DFT results

* ZnLa2C2 (space group I4/mmm): MACE-MPA-0 (machine-learned potential) (remark: without LO-TO splitting) highest phonon wavenumber at q = 0 (without LO–TO splitting) 532 cm^-1
* Co5Pt2Ni (space group R3m): PET-OMat-S (machine-learned potential) (remark: without LO-TO splitting) highest phonon wavenumber at q = 0 (without LO–TO splitting) 276 cm^-1
* half-Heusler NbIrGe: DFT-LDA (remark: without LO-TO splitting) highest phonon wavenumber at q = 0 (without LO–TO splitting) 224 cm^-1
* MnRuZn4 (space group Immm): MACE-MPA-0 (machine-learned potential) (remark: not the ground state; without LO-TO splitting) highest phonon wavenumber at q = 0 (without LO–TO splitting) 230 cm^-1
* Ba4Ti3Se10 (space group I4/mmm): SevenNet-l3i5 (machine-learned potential) (remark: without LO-TO splitting) highest phonon wavenumber at q = 0 (without LO–TO splitting) 235 cm^-1
* TiCo2Al5 (space group P2/m): HSE06 hybrid DFT (remark: without LO-TO splitting) highest phonon wavenumber at q = 0 (without LO–TO splitting) 459 cm^-1
* BaCaBiBr (space group R-3m): DFT (PBEsol) (remark: without LO-TO splitting) highest phonon wavenumber at q = 0 (without LO–TO splitting) 169 cm^-1
* ordered ZnSe0.5Te0.5 (space group P-4m2): DFT (PBEsol) (remark: without LO-TO splitting) highest phonon wavenumber at q = 0 (without LO–TO splitting) 195 cm^-1
* BaMg3O4 (space group Cmmm): rigid-ion Morse (force field) (remark: without LO-TO splitting) highest phonon wavenumber at q = 0 (without LO–TO splitting) 681 cm^-1
* Mg4LaIn3 (space group P4/mmm): PET-OMat-S (machine-learned potential) (remark: without LO-TO splitting) highest phonon wavenumber at q = 0 (without LO–TO splitting) 227 cm^-1
* C3H5N3O4 (space group Cc), at 1.5 GPa: rVV10 (remark: without LO-TO splitting) highest phonon wavenumber at q = 0 (without LO–TO splitting) 3262 cm^-1; vs experiment: C3H5N3O4 (Cc) at ambient pressure: highest zone-centre phonon = 3142 cm⁻¹ (infrared)
* Ti5Ga2C3 (space group R-3m): MACE-MPA-0 (machine-learned potential) (remark: without LO-TO splitting) highest phonon wavenumber at q = 0 (without LO–TO splitting) 659 cm^-1
* hexagonal close-packed elemental ruthenium: GFN1-xTB (tight binding) (remark: without LO-TO splitting) highest phonon wavenumber at q = 0 (without LO–TO splitting) 197 cm^-1
* HgAl4As4S (space group R3m): PET-OMAD-S (machine-learned potential) (remark: without LO-TO splitting) highest phonon wavenumber at q = 0 (without LO–TO splitting) 446 cm^-1
* Mg2PbO4 (space group C2/m): DFT (PBEsol) (remark: without LO-TO splitting) highest phonon wavenumber at q = 0 (without LO–TO splitting) 596 cm^-1
* ordered Sc0.6Ga0.4N (space group I-4m2): SevenNet-l3i5 (machine-learned potential) (remark: without LO-TO splitting) highest phonon wavenumber at q = 0 (without LO–TO splitting) 638 cm^-1
* Mg4Cu2S5O (space group C2/m): SevenNet-0 (machine-learned potential) (remark: without LO-TO splitting) highest phonon wavenumber at q = 0 (without LO–TO splitting) 346 cm^-1
* Ni5CuIn2 (space group R-3m): DFT (PBEsol) (remark: without LO-TO splitting) highest phonon wavenumber at q = 0 (without LO–TO splitting) 240 cm^-1
* PdPt6 (space group R-3m): PET-OMat-S (machine-learned potential) (remark: without LO-TO splitting) highest phonon wavenumber at q = 0 (without LO–TO splitting) 167 cm^-1
* PdNiAu6 (space group I4/mmm): EAM (force field) (remark: without LO-TO splitting) highest phonon wavenumber at q = 0 (without LO–TO splitting) 168 cm^-1
* KGeP (space group R3m): DFT (PBEsol) (remark: without LO-TO splitting) highest phonon wavenumber at q = 0 (without LO–TO splitting) 353 cm^-1
* Sn3SeTe2 (space group P-3m1), -0.5% uniaxial strain parallel to [0001]: AM05 (remark: without LO-TO splitting) highest phonon wavenumber at q = 0 (without LO–TO splitting) 145 cm^-1
* VMnCoPt (space group Pmmm): DFT (PBEsol) (remark: doubtful; without LO-TO splitting) highest phonon wavenumber at q = 0 (without LO–TO splitting) 260 cm^-1
* ordered CsLaS0.5Se1.5 (space group P3m1): optPBE-vdW (remark: without LO-TO splitting) highest phonon wavenumber at q = 0 (without LO–TO splitting) 226 cm^-1
* Pb5HgSe6 (space group C2/m): GFN1-xTB (tight binding) (remark: without LO-TO splitting) highest phonon wavenumber at q = 0 (without LO–TO splitting) 184 cm^-1
* Pt7Pb (space group Fm-3m): GFN1-xTB (tight binding) (remark: without LO-TO splitting) highest phonon wavenumber at q = 0 (without LO–TO splitting) 153 cm^-1
* KIrTe2 (space group P-3m1): Hartree-Fock+SOC (remark: without LO-TO splitting) highest phonon wavenumber at q = 0 (without LO–TO splitting) 186 cm^-1
* RuNiAl (space group P3m1): DFT (PBEsol) (remark: without LO-TO splitting) highest phonon wavenumber at q = 0 (without LO–TO splitting) 371 cm^-1
* Zr3Si5C8 (space group P3m1): PET-OMat-S (machine-learned potential) (remark: without LO-TO splitting) highest phonon wavenumber at q = 0 (without LO–TO splitting) 847 cm^-1
* Co2Ag3Cu2 (space group C2/m): EAM (force field) (remark: without LO-TO splitting) highest phonon wavenumber at q = 0 (without LO–TO splitting) 215 cm^-1
* YPd2 (space group Fd-3m): PET-OMat-S (machine-learned potential) (remark: without LO-TO splitting) highest phonon wavenumber at q = 0 (without LO–TO splitting) 252 cm^-1
* Y3FeIn5 (space group P-62m): DFT (PBEsol) (remark: not the ground state; without LO-TO splitting) highest phonon wavenumber at q = 0 (without LO–TO splitting) 183 cm^-1